Calculated properties

MnPtZn2 in Pmmn was studied in r2SCAN, where its ΔE_f equals -0.5 eV/atom.

triclinic ScZr8Nb7C16 in P-1, triclinic was studied in PBEsol, where its ΔE_f equals -0.8 eV/atom.

cubic pyrochlore Ca2Nb2O7 was studied in HSE06, where its ΔE_f equals -3.0 eV/atom. Experimentally, Ca2Nb2O7 (P21) has a formation enthalpy of -3346 kJ/mol (298.15 K).

monoclinic AgMo2SbO8 in C2/m, monoclinic was studied in r2SCAN+rVV10, where its ΔE_f equals -1.7 eV/atom.

tetragonal MnTi2O4 in I4_1/a, tetragonal was studied in r2SCAN+U+rVV10, where its ΔE_f equals -2.9 eV/atom.

Within r2SCAN+rVV10, tetragonal Ta4Nb4Ru in I4/mmm, tetragonal is found to have a ΔE_f of -0.2 eV/atom.

Zr3AgN in Pm-3m was studied in r2SCAN, where its ΔE_f equals -0.8 eV/atom.

tetragonal Ni5GeP in P4/mmm, tetragonal was studied in r2SCAN, where its ΔE_f equals -0.4 eV/atom.

Within r2SCAN, orthorhombic ScCuAl in Imma, orthorhombic is found to have a ΔE_f of -0.5 eV/atom.

Within r2SCAN, rhombohedral Ta2CoAl3 in R-3m, rhombohedral is found to have a ΔE_f of -0.4 eV/atom.

HfZrCN in R3m was studied in r2SCAN, where its ΔE_f equals -1.6 eV/atom.

orthorhombic ScCu4Al in Cmmm, orthorhombic was studied in r2SCAN, where its ΔE_f equals -0.3 eV/atom.

hexagonal ZrZn3 in P6_3/mmc, hexagonal was studied in LDA, where its ΔE_f equals -0.3 eV/atom.

Within vdW-DF-cx, rhombohedral Pt3S4 in R-3m, rhombohedral is found to have a ΔE_f of -0.4 eV/atom.

PdSi26C27 in F-43m was studied in r2SCAN, where its ΔE_f equals -0.2 eV/atom.

Within r2SCAN, Sr2Bi2Te5 in P-3m1 is found to have a ΔE_f of -1.0 eV/atom.

Within r2SCAN+rVV10, Sn5O6 in P21/c is found to have a ΔE_f of -1.4 eV/atom.

Within r2SCAN, Mn2Fe3Al4 in P-3m1 is found to have a ΔE_f of -0.2 eV/atom.

Within r2SCAN, cubic Bi3Ga5O12 in Ia-3d, cubic is found to have a ΔE_f of -1.8 eV/atom.

Within r2SCAN, tetragonal Bi31RuO32Se16 in P4mm, tetragonal is found to have a ΔE_f of -1.0 eV/atom.

rhombohedral Fe4RhGa2 in R-3m, rhombohedral was studied in r2SCAN, where its ΔE_f equals -0.2 eV/atom.

Within r2SCAN+rVV10, tetragonal CO2 in P4_2/mnm, tetragonal is found to have a ΔE_f of -1.4 eV/atom.

Within r2SCAN, monoclinic Ca2Cu7Al3 in P2/m, monoclinic is found to have a ΔE_f of -0.3 eV/atom.

Within r2SCAN+rVV10, CsCuO in Cmcm is found to have a ΔE_f of -1.1 eV/atom.

Within r2SCAN+rVV10, monoclinic PbBr4 in P2_1/c, monoclinic is found to have a ΔE_f of -0.5 eV/atom.

Within r2SCAN, tetragonal Zr4NbN4 in I4/m, tetragonal is found to have a ΔE_f of -1.7 eV/atom.

brookite TiO2 was studied in r2SCAN, where its ΔE_f equals -3.3 eV/atom. Experimentally, it has a formation enthalpy of -941.8 kJ/mol (brookite, 298 K).

orthorhombic AgZnInTe3 in C222, orthorhombic was studied in r2SCAN+rVV10, where its ΔE_f equals -0.4 eV/atom.

Within r2SCAN+rVV10, orthorhombic La4ZnTe3 in Cmmm, orthorhombic is found to have a ΔE_f of -1.4 eV/atom.

Within r2SCAN, hexagonal YMg3Ga2 in P-62m, hexagonal is found to have a ΔE_f of -0.4 eV/atom.

Within r2SCAN+rVV10, tetragonal AgMgGaTe3 in I-42d, tetragonal is found to have a ΔE_f of -0.5 eV/atom.

Zr5C3As2 in R-3m was studied in PBEsol, where its ΔE_f equals -1.0 eV/atom.